Computed values

With r2SCAN, we obtain for Nb2Cr4C3 (P4/nmm, no. 129) an energy of formation of -0.2 eV/atom.

Calculations on Hf4Zr3N (P6_322, no. 182) with PBEsol yield a density of 10.56 g/cm³ and a states at Fermi level of 0.72 per eV per atom.

Calculations on K2Nb4O11 (P1, no. 1) with PBEsol yield a shear modulus of 62 GPa and a Young's modulus of 161 GPa.

With HSE06, we obtain for GaAl3N4 (Pm, no. 6) a calculated band gap of 5.0 eV. Measurements on GaAl3N4 (alloy, P63mc) find a band gap of 5.2 eV (film, doped, 295 K, photoluminescence).

Calculations on GaMo3O6 (R-3) with r2SCAN yield a density of 6.32 g/cm³, an energy above competing phases of 60 meV/atom, a cohesive energy of 5.57 eV/atom and a states at Fermi level of 0.13 per eV per atom.

With r²SCAN+rVV10, we obtain for CsRb3CaCr3Br6Cl6 (P1, no. 1) a bulk modulus of 24 GPa.

Calculations on Fe4Ge3 (P-3m1, no. 164) with r2SCAN yield an energy of formation of 0.0 eV/atom.

Calculations on Mn2VO(PO4)2 (I4cm) with r²SCAN+U+rVV10 yield a volume of 14 Å³/atom.